{"compound": "ZrTe4", "space_group": "P4/mcc", "method": "DFT-HSE06", "calculated band gap [eV]": 0.00}
{"compound": "Ac4TeSeS4", "space_group": "P2/m", "method": "DFT-HSE06", "calculated band gap [eV]": 3.11}
{"compound": "Al2Cr3O12", "space_group": "R-3", "method": "r²SCANh", "calculated band gap [eV]": 3.50}
{"compound": "delafossite CuScO2", "space_group": "R-3m", "method": "DFT-HSE06", "calculated band gap [eV]": 3.63, "experimental value": "optical gap 3.88 eV (3-layer polytype, powder, UV-vis absorption spectra)"}
{"compound": "Cs2Pt", "space_group": "P6_3/mmc", "method": "r²SCAN+rVV10", "calculated band gap [eV]": 2.07}
{"compound": "GeSbI", "space_group": "R-3m", "method": "r²SCAN+D4", "calculated band gap [eV]": 0.54}
{"compound": "SbAsSeS2", "space_group": "P21/c", "method": "DD-r²SCANH with spin-orbit coupling", "calculated band gap [eV]": 2.45}
{"compound": "Ba2AlNbO6", "space_group": "P6_3mc", "method": "DFT-HSE06", "calculated band gap [eV]": 4.29}